Simulation summary

At the MACE-MPA-0 (machine-learned potential) level, Ge3Si3N8 (space group C2) (+1.6% uniaxial strain along [001]) shows a volume per atom of 10.8 Å³/atom.
According to HSE06@PBE, BaSrZrSnO$_6$ (space group F$\bar{4}$3m) (-1.2% (001) biaxial strain) has a computed lowest direct band-gap energy E$_{dir}$ of 6.311 eV.
According to HSE06, FeAlNAs (space group P3m1) (remark: not the ground state) has a computed band gap of 0.00 eV.
According to PBE, Cu$_2$FeSn (space group Amm2) (under 6 GPa) has a longest Cu bond length in the first coordination shell of 2.894 Å and a volume change of -4.749 %.
According to EAM (force field), CoPt2Ni (space group P3m1) (+1.5% biaxial strain in the (0001) plane) has an E(ε) − E(0) of 5.781 meV/atom and a mean in-plane normal stress in the tension-positive convention of 4.666 GPa.
According to SevenNet-0 (machine-learned potential), ZrMoCN (space group R3m) has a lowest ω$_{opt}$(Γ) (< 0 if imaginary) of 101.4 cm⁻¹.
Experiment gives unstrained Ta2O5 (phase not stated) a density of 8.02 g/cm³. According to PBEsol, tantalum(V) oxide (space group C2/m) (-0.8% uniaxial strain parallel to [010]) has an a-axis lattice constant of 8.633 Å, a b lattice parameter of 6.671 Å, a cell length c of 5.890 Å, a ρ$_{calc}$ of 5.803 g cm⁻³, a nearest-neighbor distance averaged over all atoms of 1.878 Å and a d$_{min}$(O–first shell) of 1.859 Å.
At the r2SCAN level, monoclinic magnesium tungsten oxide (-0.8% (100) biaxial strain) shows an E(ε) − E(0) of 1.349 meV/atom and a mean in-plane normal stress in the tension-positive convention of -2.206 GPa.
At the GFN1-xTB (tight binding) level, Al$_6$P$_2$As$_3$Sb (space group Cm) (+0.8% uniaxial strain parallel to [001]) shows an E(ε) − E(0) of 0.524 meV/atom and an axial stress under uniaxial loading (tensile positive) of 0.945 GPa.
At the SCAN level, a sheet of Ta4SeS (remark: doubtful) shows a vacuum work function of 3.83 eV.
According to PBE+rVV10L, an ultrathin sheet of In6TeSSe4 (+0.8% uniaxial strain in its plane, at right angles to a shortest lattice vector) (remark: doubtful) has an IP of 5.81 eV.
According to PET-OMat-S (machine-learned potential), Co$_5$CuSn$_6$ (space group P$\bar{3}$m1) has a volume per atom of 17.6 Å³/atom.
According to PBEsol, CdZnSSe (space group Pmm2) has an a-axis lattice constant of 4.003 Å, a b lattice parameter of 4.054 Å, a cell length c of 5.787 Å, a ρ$_{calc}$ of 5.107 g cm⁻³, a nearest-neighbor distance averaged over all atoms of 2.420 Å and a d$_{min}$(Zn–first shell) of 2.357 Å.
According to HSE06@PBE, ordered In$_{0.25}$Ga$_{0.75}$S (space group P3m1) has a computed band gap of 2.18 eV.
According to GFN1-xTB (tight binding), Bi$_2$Se (space group P$\bar{3}$m1) (remark: doubtful: it relaxed to a cell whose proportions differ from the given one's by over 8%) has a volume per atom of 28.5 Å³/atom.
According to PBE, AlLi (space group P$\bar{6}$m2) (at the lattice parameters of AlZn) has a lowest ω$_{opt}$(Γ) (< 0 if imaginary) of 201.7 cm⁻¹.
According to r²SCAN+D4, antimony tritelluride (space group R$\bar{3}$m) (+1% (0001) biaxial strain) has a computed lowest direct band-gap energy E$_{dir}$ of 0.258 eV.
At the PET-OMat-S+D3(BJ) (machine-learned potential) level, Cd2SSe (space group P3m1) (-0.5% biaxial strain in the (0001) plane) shows a volume per atom of 26.8 Å³/atom.
At the HSE06@PBE level, In2Ga3AlAs6 (space group Cm) shows a computed band gap of 0.87 eV.
According to PBE, Fe2ScIn3S8 (space group R-3m) (-0.75% biaxial strain in the (0001) plane) has a volume per atom of 21.3 Å³/atom.
According to PBE+U, CdV2As2O10 (space group Fdd2) has a computed band gap on the k-point mesh, which may exceed the true gap (0 if below 0.1 eV) of 1.71 eV.
According to r2SCAN, moissanite-6H (silicon carbide) (initial space group P63mc, form 2) (remark: doubtful: it includes the strain energy of another functional's geometry) has a structural energy difference relative to the R3m form of -0.03 meV/atom.
At the PBEsol level, ordered Mg$_{0.4}$Zn$_{0.6}$O (space group Cm) (+1.2% (001) biaxial strain) shows an E(ε) − E(0) of 1.363 meV/atom and a mean in-plane normal stress in the tension-positive convention of 1.609 GPa.
According to PBE, PtNiSi (space group P6$_3$/mmc) has an electronic DOS in a window of about ±0.2 eV centered on the Fermi energy of 0.561 states/eV per atom.
At the PBEsol level, Lu$_2$AlGaO$_6$ (space group Cm) shows an average electron effective mass of 0.36 m0.
According to PET-OMat-S (machine-learned potential), Ag$_5$NiSn$_2$ (space group Pmmn) (-1.6% (100) biaxial strain) has an E(ε) − E(0) of 2.885 meV/atom and a mean in-plane normal stress in the tension-positive convention of -1.615 GPa.
Experiment gives BaTiO3 (P4mm) a highest zone-centre phonon of 515 cm⁻¹ (single crystal, Raman). According to PBEsol, tetragonal BaTiO3 (space group P4mm) (remark: without LO-TO splitting) has a highest Γ-point phonon frequency of 514 cm⁻¹.
At the PBEsol level, LaScAl$_2$O$_6$ (space group P4/mmm) (at the lattice parameters of LaLuAl$_2$O$_6$) shows a computed lowest direct band-gap energy E$_{dir}$ of 2.453 eV.
According to WC, WZ aluminum arsenide (remark: doubtful: it includes the strain energy of another functional's geometry) has an E − E$_{ZB}$ of 5.09 meV/atom.
According to PBE, Cr$_3$MnGaIn (space group P4mm) has a formation enthalpy of 0.12 eV atom⁻¹.
According to LDA, Sc$_2$Ge$_3$S$_6$ (space group R3m) has a volume per atom of 19.1 Å³/atom.
In experiments on unstrained Si3N4 (amorphous), the band gap is 5.0 eV (298 K). At the PBEsol level, β-silicon nitride (+2% (0001) biaxial strain) shows a computed band gap of 4.15 eV.